{"compound": "ordered Cd0.25Zn0.75Se0.5Te0.5", "space_group": "P-4m2, No. 115", "method": "Stillinger-Weber (force field)", "bulk modulus [GPa]": 61}
{"compound": "Sr2AlFeO6", "space_group": "P4/mmm", "method": "rVV10", "density of states within about 0.2 eV of the Fermi level [states/eV per atom]": 0.260, "spin polarisation near the Fermi level [%]": -25.94, "largest spin moment on one atom [μB]": 2.369}
{"compound": "BaSr2Zr3O9", "space_group": "P-3m1, No. 164", "method": "rigid-ion Morse (force field)", "bulk modulus [GPa]": 181}
{"compound": "CaEuAl8", "space_group": "Cmmm", "method": "PET-OMat-S (machine-learned potential)", "volume [Å³/atom]": 21.2}
{"compound": "ordered HgS0.25Se0.25Te0.5", "space_group": "P-42m, No. 111", "method": "GGA-PBEsol", "density [g/cm³]": 7.867, "mean distance to the nearest neighbour [Å]": 2.654, "lattice constant a [Å]": 6.276, "lattice constant c [Å]": 6.263, "mean distance from the Hg site to its 4 nearest neighbours [Å]": 2.718}
{"compound": "Co3PdSi4", "space_group": "R3, No. 146", "system": "+2% biaxial strain in the (10-10) plane, other dimensions held", "method": "GGA-PBEsol", "density of states within about 0.2 eV of the Fermi level [states/eV per atom]": 0.439, "energy relative to the unstrained cell [meV/atom]": 13.52, "mean in-plane stress, positive in tension [GPa]": 9.114}
{"compound": "ordered Hf0.5Zr0.5GeO4", "space_group": "I-4, No. 82", "system": "+3% biaxial strain in the (100) plane, other dimensions held", "method": "GGA-PBE", "mean distance to the nearest neighbour [Å]": 1.874, "shortest distance from O to its first shell of neighbours [Å]": 1.817, "longest distance from O to its first shell of neighbours [Å]": 1.820}
{"compound": "rock-salt PbS", "space_group": "Fm-3m, No. 225", "system": "at 2 GPa", "method": "GGA-PBE", "volume [Å³/atom]": 26.1, "experiment": "PbS (Fm-3m) at ambient pressure: volume 26.15 Å³/atom (diffraction)"}
{"compound": "YScSi2O7", "space_group": "C2, No. 5", "system": "+3.6% biaxial strain in the (001) plane", "method": "LDA", "remark": "doubtful", "electron effective mass [m_e]": 1.04}
{"compound": "1T-TiS2", "method": "rev-vdW-DF2", "remark": "doubtful", "lowest optical phonon at the zone centre (negative if imaginary) [cm⁻¹]": 165.6}
{"compound": "ordered Hf0.5Zr0.5S2", "space_group": "P-3m1, No. 164", "system": "-2.4% biaxial strain in the (0001) plane", "method": "PBE+D3(BJ)", "electron effective mass [m_e]": 0.48}
{"compound": "SnAl5", "space_group": "C2/m, No. 12", "method": "GGA-PBEsol", "formation energy [eV/atom]": 0.08}
{"compound": "ordered Zr0.5Ti0.5N", "space_group": "P4/mmm, No. 123", "system": "+1% uniaxial strain along [001]", "method": "GGA-PBE", "remark": "without LO-TO splitting", "highest zone-center phonon [cm-1]": 553}
{"compound": "ordered In0.2Ga0.4Al0.4P", "space_group": "Imm2, No. 44", "method": "revTPSS", "calculated band gap [eV]": 1.42}
{"compound": "ordered Mg0.5Zn0.5GeO3", "space_group": "R3, No. 146", "system": "on the lattice of MgZnSn2O6", "method": "r²SCAN", "calculated band gap [eV]": 2.46}
{"compound": "As3N5", "space_group": "Imm2, No. 44", "system": "-1.2% biaxial strain in the (100) plane", "method": "PBE0@PBE", "calculated smallest direct gap [eV]": 3.553}
{"compound": "ordered Si0.5Ge0.25Sn0.25", "space_group": "R3m, No. 160", "method": "PET-MAD-S 1.6 (machine-learned potential)", "volume [Å³/atom]": 24.1}
{"compound": "Na2LiSbO4", "space_group": "P-6m2, No. 187", "system": "+1% biaxial strain in the (0001) plane", "method": "MACE-MPA-0 (machine-learned potential)", "lowest optical phonon at the zone centre (negative if imaginary) [cm⁻¹]": 95.07}
{"compound": "W3GeSi5", "space_group": "Imm2, No. 44", "method": "LDA", "remark": "doubtful", "density of states within about 0.2 eV of the Fermi level [states/eV per atom]": 0.115}
{"compound": "ordered LiBa0.5Sr0.5H3", "space_group": "P4/mmm, No. 123", "method": "GGA-PBEsol", "volume [Å³/atom]": 11.5}
{"compound": "VS2", "space_group": "P-3m1, No. 164", "method": "PBE+D3(BJ)", "resistivity times mean free path, ρλ (in the basal plane) [10⁻¹⁶ Ω m²]": 9.916, "resistivity times mean free path, ρλ (along c) [10⁻¹⁶ Ω m²]": 22.54}
{"compound": "Hf3N4", "space_group": "I-43d", "method": "MACE-MPA-0+D3(BJ) (machine-learned potential)", "volume [Å³/atom]": 14.7}
{"compound": "GeBiSbSe4", "space_group": "R3m, No. 160", "method": "LDA", "volume [Å³/atom]": 25.5}
{"compound": "InGa2N3", "space_group": "Cmc2_1, No. 36", "system": "-0.5% uniaxial strain along [100]", "method": "GGA-PBEsol", "calculated smallest direct gap [eV]": 0.808}
{"compound": "ZrSn2GeSi2N8", "space_group": "Pm", "system": "-1.5% uniaxial strain along [001]", "method": "LDA", "remark": "doubtful", "hole mass (harmonic mean over directions) [m_e]": 2.074}
{"compound": "MoO2Se", "space_group": "P4/mmm, No. 123", "system": "at 10 GPa", "method": "GGA-PBE", "remark": "doubtful", "density of states within about 0.2 eV of the Fermi level [states/eV per atom]": 0.158, "mean Fermi velocity [10⁵ m/s]": 4.825}
{"compound": "ordered Zr0.25Hf0.75Si", "space_group": "Pm, No. 6", "system": "at 2 GPa", "method": "GGA-PBE", "volume [Å³/atom]": 17.1}
{"compound": "Na4MnN2S", "space_group": "P4/mmm, No. 123", "method": "GGA-PBEsol", "density of states within about 0.2 eV of the Fermi level [states/eV per atom]": 0.225}
{"compound": "LaBa2TaO6", "space_group": "C2/m, No. 12", "method": "MACE-MPA-0 (machine-learned potential)", "formation energy [eV/atom]": -3.25}
{"compound": "ordered GeSe0.5Te0.5", "space_group": "P3m1, No. 156", "system": "+1.5% uniaxial strain along [11-20]", "method": "GGA-PBEsol", "volume [Å³/atom]": 24.0}
{"compound": "Ta2NbPSe10", "space_group": "Pmm2, No. 25", "method": "SevenNet-l3i5 (machine-learned potential)", "remark": "without LO-TO splitting", "highest zone-center phonon [cm-1]": 309}
{"compound": "In6PAs3Sb2", "space_group": "P3m1, No. 156", "method": "revPBE", "remark": "doubtful: it includes the strain energy of another functional's geometry", "formation energy [eV/atom]": -0.01}